monoclinic Cs2LiSbS4 in C2, monoclinic / DFT-PBE / volume 34.7 Å^3/atom
tetragonal LuTaTc2 in P4/mmm, tetragonal / DFT (r2SCAN) / ΔHf -0.26 eV per atom
c-Na3PSe4 / r²SCAN+rVV10 / elastic shear modulus 7.7 GPa / Young's modulus 21.1 GPa
rhombohedral LuYSeF4 in R3m, rhombohedral / DFT (r2SCAN) / volume 14.0 Å^3/atom
CuMn(CO3)2 in P21/c / r²SCAN+U / ΔHf -1.55 eV per atom
cubic Rb2CuInCl6 in Fm-3m, cubic / HSEsol / ΔHf -1.50 eV per atom
La11Hg3N5 in Amm2 / DFT (r2SCAN) / magnetization M 0.00 μ_B/atom
quadruple perovskite CaCu3Mn4O12 in Im-3 / DFT (r2SCAN) / volume 9.2 Å^3/atom; vs measured: volume 9.49 Å³/atom (diffraction)